| formula | space group | system | functional | remark | top optical phonon [cm-1] | experiment |
|---|---|---|---|---|---|---|
| InGaB$_2$P$_3$Sb | Cm, monoclinic | - | r2SCAN meta-GGA | without LO-TO splitting | 677 | - |
| CsRbLi2BrCl3 | Cm | - | DFT (PBEsol) | without LO-TO splitting | 360 | - |
| TaP | I4$_1$md, tetragonal | -3.6% [001] uniaxial strain | DFT-LDA | without LO-TO splitting | 426 | unstrained TaP (I41md): highest zone-centre phonon 411 cm⁻¹ (single crystal, Raman at room temperature) |
| CsTlIn$_2$Cl$_4$ | P2/m, monoclinic | - | PET-OMat-S (machine-learned potential) | without LO-TO splitting | 146 | - |